First-principles data

compound  space group  system  method  V/N [Å^3/atom]  expt.
orthorhombic V2ZrTaN4  #25  -  optPBE-vdW  10.4  -
ScLaSi2  Amm2  -  PET-OMat-S (machine-learned potential)  22.4  -
TiSiC2  P-4m2  -  MACE-MPA-0 (machine-learned potential)  11.8  -
orthorhombic PtLu  #63  -  SG4  20.4  -
hexagonal PtInHf4N2  #187  -  r2SCAN+SOC  16.0  -
Cd2STe  I-42d  -  Stillinger-Weber (force field)  29.1  -
tetragonal VRb2CsO4  #121  2.5 GPa  DFT (r2SCAN)  20.5  -
monoclinic RbCsH2S2  #6  -0.75% (100) biaxial strain  DFT (r2SCAN)  28.9  -
monoclinic PdLa2Si3  #5  -  DFT (PBEsol)  21.1  -
orthorhombic TaSr2NO3  #63  -2.4% (010) biaxial strain  DFT (PBEsol)  14.1  -
WPt5  P2/m  -  DFT (r2SCAN)  15.3  -
tetragonal GaCuMg2Se4  #121  -  DFT (r2SCAN)  24.0  -
Ba2SnPbO6  R3  -  TM  16.8  -
ZnHfN2  P3m1  +4.5% uniaxial strain along [0001]  rMS-RPBEl  12.5  -
hexagonal AuCu  #191  -  DFT (r2SCAN)  16.4  AuCu (P4/mmm): volume = 14.39 Å³/atom (diffraction)
hexagonal NiRhTa  #194  -  DFT (PBEsol)  13.7  -